{"compound": "Fe4GeSe6", "space_group": "P-4m2", "method": "r²SCAN", "energy of formation [eV/atom]": -0.36}
{"compound": "SnAuAc", "space_group": "#216", "method": "r²SCAN", "energy of formation [eV/atom]": -0.88}
{"compound": "disilicon dinitride oxide", "space_group": "#60", "method": "r²SCAN", "energy of formation [eV/atom]": -1.83, "experiment": "Si2ON2 (Cmc21): formation enthalpy = -888 kJ/mol, or -1.84 eV/atom (powder, 298.15 K, Knudsen-cell mass spectrometry)"}
{"compound": "MoTi₂C₂N", "space_group": "#164", "method": "r²SCAN", "energy of formation [eV/atom]": -0.99}
{"compound": "CdRu₄Ta₂Ge", "space_group": "#141", "method": "r2SCAN+rVV10", "energy of formation [eV/atom]": -0.39}
{"compound": "Ba₅Si₈O₂₁", "space_group": "#15", "method": "PBE0", "energy of formation [eV/atom]": -3.08}
{"compound": "MoNbSi", "space_group": "#69", "method": "PBEsol", "energy of formation [eV/atom]": -0.48}
{"compound": "WN₂H", "space_group": "#156", "method": "rev-vdW-DF2", "energy of formation [eV/atom]": -0.37}
{"compound": "LiGe₃As₃", "space_group": "#160", "method": "r2SCAN+rVV10", "energy of formation [eV/atom]": -0.11}
{"compound": "VTi₂C₃", "space_group": "#71", "method": "r²SCAN", "energy of formation [eV/atom]": -0.83}
{"compound": "AlGaH₄SeSBrCl₅", "space_group": "#1", "method": "r2SCAN+rVV10", "energy of formation [eV/atom]": -0.95}
{"compound": "Ir₂Te₅", "space_group": "#2", "method": "r²SCAN", "energy of formation [eV/atom]": -0.27}